DFT results

Q: What does rSCAN give for monoclinic Ag<sub>4</sub>Na<sub>2</sub>S<sub>3</sub> (space group C2/m, monoclinic) (remark: doubtful: it includes the strain energy of another functional's geometry)?
A: The formation energy from the elements is -0.5 eV atom⁻¹.

Q: What does DFT-PBE give for orthorhombic GeNiPdSi (space group Pmc2<sub>1</sub>, orthorhombic) (remark: doubtful: it includes the strain energy of another functional's geometry)?
A: The formation energy from the elements is -0.3 eV atom⁻¹.

Q: What does rVV10 give for trigonal Ge<sub>2</sub>Sc<sub>2</sub>Te<sub>5</sub> (space group P-3m1, trigonal)?
A: The formation energy from the elements is -0.7 eV atom⁻¹.

When SrPbO3 (Pnma) is measured, the formation enthalpy is -949.4 kJ/mol (powder, 298.15 K, isoperibol solution calorimetry in 6M HCl).
Task: estimate the LAK result for SrPbO3 (space group Imma).
Answer: formation energy from the elements -2.0 eV atom⁻¹